crystal; symmetry; system; functional; remark; result; expt.
AuK₂Br₂Cl₂; Cmmm; -1% biaxial strain in the (001) plane; DFT-r2SCAN; -; "density of states within about 0.2 eV of the Fermi level 0.443 states/eV per atom; energy relative to the unstrained cell 0.591 meV/atom; mean in-plane stress, positive in tension -0.357 GPa"; -
zinc-blende ZnS; -; +1% uniaxial strain along [001]; r²SCAN+D4; -; static dielectric constant 8; unstrained ZnS (cubic, F-43m): static permittivity 8.4
orthorhombic InYO₃; -; +0.8% biaxial strain in the (010) plane; r²SCAN+D3(BJ); without LO-TO splitting; highest zone-center phonon 620 cm⁻¹; unstrained InYO3 (P63cm): highest zone-centre phonon 611 cm⁻¹ (powder, 295 K, Raman)
Pd2ZnAl; P4/mmm; on the lattice of Pd2AuAl; DFT-r2SCAN; -; "resistivity times mean free path, ρλ (in the basal plane) 10.76 10⁻¹⁶ Ω m²; resistivity times mean free path, ρλ (along c) 8.080 10⁻¹⁶ Ω m²"; -
TiMg₆O₈; Fm3̄m; -; DD-RSH-CAM+SOC; -; calculated band gap 7.9 eV; -
PtGe₂; Fm3̄m; -; DFT-PBEsol; without LO-TO splitting; highest zone-center phonon 173 cm⁻¹; -
SnGaNa; P6₃/mmc; -; MS2; doubtful: it includes the strain energy of another functional's geometry; formation energy -0.1 eV per atom; -
LiHSe; Cc; -1.6% uniaxial strain along [001]; DFT-r2SCAN; -; volume 18 Å³ per atom; -
Ba3Lu4O9; R3; -2.4% biaxial strain in the (10-10) plane; DFT-PBEsol; -; mean in-plane stress, positive in tension -5.514 GPa; -
RbK₃Ge₂As₄; Cm; -2% uniaxial strain along [100]; DD-r²SCANH; -; calculated smallest direct gap 2.150 eV; -
TiLi₂N₂; P3̄m1; -1.2% uniaxial strain along [1-100]; DFT-r2SCAN; -; static dielectric constant 136; -
InSeI; C2/m; -; DFT (LDA); doubtful: it relaxed to a cell whose proportions differ from the given one's by over 8%; "hole mass (harmonic mean over directions) 0.464 m_e; shear modulus (Hill average) 8.60 GPa; Young's modulus (Hill average) 22.70 GPa; Poisson's ratio (Hill average) 0.320"; -
Al₃PAs₂; Cmc2₁; -; PET-OMat-S (machine-learned potential); -; formation energy -0.5 eV per atom; -
PbCaF₆; Fm3̄m; at 2 GPa; G0W0+BSE; -; "binding energy of the lowest direct exciton 3.089 eV; energy of the lowest bright exciton 5.261 eV; refractive index at 589 nm with excitons 1.447"; -
TaNbPt2Zn8; C2/m; -; DFT-r2SCAN; -; calculated band gap 0.0 eV; -
ordered In₂.₅Ga₀.₅S₄; I4̄; +2% uniaxial strain along [110]; PET-OMAD-S (machine-learned potential); -; volume 23 Å³ per atom; -
Cd₄CsP₂As; P4/mmm; on the lattice of CsMg4P2As; DFT-r2SCAN; -; "mean distance to the nearest neighbour 2.788 Å; mean distance from the Cd site to its 4 nearest neighbours 2.727 Å"; -
GePdNi₂Si₂; P4mm; on the lattice of PtPdNi2Si2; DFT-HSE06; -; calculated band gap 0.0 eV; -
ordered AlP₀.₇₅As₀.₂₅; R3m; at 2 GPa; PET-OMAD-S+D3(BJ) (machine-learned potential); -; volume 20 Å³ per atom; -
Ca₃SeC₃; Cmmm; +1% uniaxial strain along [010]; DFT-HSE06; without LO-TO splitting; highest zone-center phonon 1674 cm⁻¹; -
In₂AlCo₄Ge; Pmmm; +3% biaxial strain in the (001) plane; GAM; -; "density of states within about 0.2 eV of the Fermi level 0.787 states/eV per atom; spin polarisation near the Fermi level -33.94 %; largest spin moment on one atom 0.822 μB; energy relative to the unstrained cell 21.04 meV/atom; mean in-plane stress, positive in tension 7.833 GPa"; -
HfCdO₃; R3̄; -; r²SCAN50; -; calculated smallest direct gap 8.098 eV; -
Ge₃SeS₅; R3; -; HSE06+D3(BJ); without LO-TO splitting; highest zone-center phonon 405 cm⁻¹; -
Mg₂SeBr₂; P3̄m1; -; HSE06+BSE; -; refractive index at 589 nm with excitons 2.245; -